Simulation summary

crystal & space group & case & functional & remark & result & experiment \\
\hline
intermetallic SrGa$_{4}$ & I4/mmm & - & r2SCAN & - & modulus of rigidity 32 GPa; Young's modulus of elasticity 81 GPa & - \\
Lu$_{12}$FeTa$_{3}$O$_{28}$ (lutetium iron tantalum oxide) & C2 & - & r2SCAN & - & modulus of rigidity 92 GPa; Young's modulus of elasticity 231 GPa & - \\
Mn16 O31 Se1 & Cm & - & HSE06 & - & enthalpy of formation -1.5 eV/atom & - \\
As1 P1 Sn1 Zn1 & I2$_{1}$2$_{1}$2$_{1}$ & - & r2SCAN & no self-trapped carrier was found & self-trapping energy E$_{ST}$ of a hole 0.00 eV & - \\
Hg1 I2 O2 Pb2 & C2/m & - & optB86b-vdW & - & cell volume per atom 26 Å³ per atom & - \\
CaY2Te4 & P2/m & neutral Te vacancy, Te-rich & r2SCAN+rVV10 & - & formation energy E$_{f}$ 3.6 eV & - \\
CrHf$_{15}$O$_{32}$ (chromium hafnium oxide) & Cm & - & r2SCAN & - & modulus of rigidity 99 GPa; Young's modulus of elasticity 263 GPa & - \\
La3BiO6 & P21/m & - & HSE06 & - & computed smallest direct band-gap energy E$_{g}$,dir 4.22 eV & - \\
Rb$_{2}$PbO$_{3}$ (rubidium lead oxide) & Cmc2$_{1}$ & - & HSE06 & - & computed smallest direct band-gap energy E$_{g}$,dir 2.81 eV; computed SOC-corrected band gap 2.80 eV & - \\
FeCuGa & P4/nmm & (111) surface & r2SCAN & - & E$_{vac}$ − E$_{F}$ 4.6 eV & - \\
Mn$_{3}$V$_{2}$Si$_{3}$O$_{12}$ garnet & - & - & r2SCAN+U & - & cell volume per atom 10 Å³ per atom & volume = 10.35 Å³/atom (diffraction) \\
Gd4Co3Ga16 & P4/mmm & (001) surface & r2SCAN & - & E$_{ad}$ of H using r²SCAN -0.67 eV; r2SCAN E$_{ad}$(CH$_{3}$) 0.63 eV; difference in adsorption energy (H minus CH$_{3}$) at the r2SCAN level -1.30 eV & - \\